Calculated properties

crystal  space group  case  functional  remark  result  experimental value
tetragonal ordered Hf0.25Zr0.75O2  I-42m  (110)-plane biaxial strain: +1.6%  DFT-PBEsol  -  mean electron effective mass 0.96 m_e  -
WRu3O8  P2/m  -  optB86b-vdW  doubtful: it includes the strain energy of another functional's geometry  formation energy -1.46 eV/atom  -
B20 cobalt monosilicide  P213  (001)-plane biaxial strain: +0.5%  GFN1-xTB (tight binding)  -  energy relative to the unstrained cell 0.608 meV/atom; mean in-plane stress, positive in tension 1.676 GPa  -
tetragonal ZrAl2MgO6  P4/mmm  -  DFT-PBEsol  -  density 4.657 g/cm³; mean distance to the nearest neighbour 1.949 Å; lattice constant a 3.597 Å; lattice constant c 7.317 Å; mean distance from the Mg site to its 12 nearest neighbours 2.652 Å  -
Al4P2AsSb  Pmm2  at 3 GPa  DFT-PBE  -  lattice constant a 4.001 Å; lattice constant b 8.017 Å; lattice constant c 5.655 Å; density 3.355 g/cm³; mean distance to the nearest neighbour 2.421 Å; shortest distance from Al to its first shell of neighbours 2.390 Å  -
trigonal MgCaSrBaSi2O8  P3m1  -3% [0001] uniaxial strain  DFT-PBE  -  mean transverse strain 0.652 %  -
orthorhombic NbTi2N3  Immm  -  PET-MAD-S 1.6 (machine-learned potential)  -  volume 9.9 Å³/atom  -
CuFeF4  Cmmm  -  DFT-PBEsol  -  largest spin moment on one atom 3.630 μB  -
tetragonal Cu9EuSi4  I4/mcm  -  PBE+U  -  lattice constant a 8.160 Å; lattice constant c 11.65 Å  -
orthorhombic ordered GeS0.5Se0.5  Pmn21  [100], [001] shear strain component = +1.2%  GW (G0W0@PBE)  -  calculated band gap 1.36 eV  unstrained GeS0.5Se0.5 (alloy, Pnma): band gap = 1.38 eV (polarised absorption and photoreflectance)
trigonal ReTaSe3Te  P3m1  -  PBE+D3(BJ)  -  density of states within about 0.2 eV of the Fermi level 0.840 states/eV per atom; largest spin moment on one atom 0.000 μB  -
rhombohedral ordered In0.5Ga0.5AlO3  R3  (0001)-plane biaxial strain: -3.6%  DFT (LDA)  -  mean electron effective mass 0.36 m_e  -
Nb7Co6  R-3m  -  MACE-MPA-0 (machine-learned potential)  -  formation energy -0.19 eV/atom  -
BiInSTe2  -  free-standing 2D crystal  DFT-PBE  doubtful  ionization energy 5.98 eV  -
cubic Pb2ScTaO6  Fm-3m  -  PW91  -  formation energy -2.46 eV/atom  -
wurtzite zinc oxide  -  -0.8% [1-100] uniaxial strain  PBE+U  -  calculated smallest direct gap 1.434 eV  unstrained ZnO (wurtzite, P63mc): band gap = 3.2 eV